First-principles data

In the lab, unstrained MgO (Fm-3m) shows a volume of 9.34 Å³/atom (diffraction). PBEsol gives h-BN-type MgO ((11-20) biaxial strain, ε = -2.4%) a volume per atom of 10.9 Å³/atom.
PBE predicts that HfSn2SiO8 (space group Pmmm) ((001) biaxial strain, ε = +1%) has an electron effective mass of 0.27 m0.
PBEsol gives Ru2CuAl6 (space group C2/m) (strained +1.5% in shear between [010] and [100]) an average DOS within approximately ±0.2 eV of the Fermi level of 0.212 states/eV per atom and a total energy per atom referenced to zero strain of 1.282 meV/atom.
PBEsol gives VNbO4 (space group P-421m) ((110) biaxial strain, ε = -0.8%) a cell parameter a of 4.667 Å, a unit-cell parameter c of 5.848 Å, a crystallographic density Dx of 5.419 g cm⁻³, a mean nearest-neighbour distance of 1.954 Å, a shortest Nb–neighbor distance in the first coordination shell of 1.951 Å and a largest Nb–ligand distance in the first coordination shell of 2.039 Å.